DFT results

Al2Ga4P3As3 [Cm] by PBE → V/N 22 A^3/atom
TiMo3C2N2 [P-3m1], O_C, 25% O substitution by PBEsol → near-Fermi-level density of states (DOS, window half-width ≈ 0.4 eV) 0.398 states/eV per atom
WMoTe4 [Pmmn], sheet, 2 monolayers by HSE06@PBE → computed band gap 1.4 eV
alpha-PbO2-type titanium dioxide, (100) surface, t_film = 6.8 Å by PBE → conduction band minimum below the vacuum level 5.2 eV [experiment: TiO2 (phase not stated): electron affinity = 4 eV]
antiperovskite Na3OCl, S_Cl, site fraction 1/8 by mBJ → total magnetization of the cell 1 μB, largest on-site spin moment 0.117 μB
monoclinic sodium hydroxide by r2SCAN (remark: doubtful) → V/N 10 A^3/atom [experiment: volume = 10.98 Å³/atom (diffraction)]
MgCdTe2 [P3m1] by CHGNet 0.3.0 (machine-learned potential) → V/N 35 A^3/atom
Ga3P2Sb [P3m1] by PBE (remark: doubtful: it includes the strain energy of another functional's geometry) → enthalpy of formation -0.2 eV per atom
potassium niobate [Amm2], neutral V_O (6-fold site), 30-atom host supercell, chemical potentials taken from the elemental phases by PBE → formation energy E_f 5.1 eV
Hf2ZrTiN4 [C2/m], neutral Ti_Zr, 32 atoms per supercell by PBEsol (remark: doubtful: it relaxed to a cell whose proportions differ from the given one's by over 8%) → near-Fermi-level density of states (DOS, window half-width ≈ 0.4 eV) 0.378 states/eV per atom
MgCdPCl [I212121] by PBE → unit-cell edge length a 6.012 Å, unit-cell edge length b 6.348 Å, c-axis length 11.82 Å
HfSiC2 [P3m1], P_C (next to 1 Hf and 3 Si), 5.56% P substitution by r2SCAN → unit-cell edge length a 3.387 Å, c-axis length 5.426 Å, average distance from the dopant site to its 4 nearest neighbors 2.416 Å, ΔV_atom/V_atom 2.931 %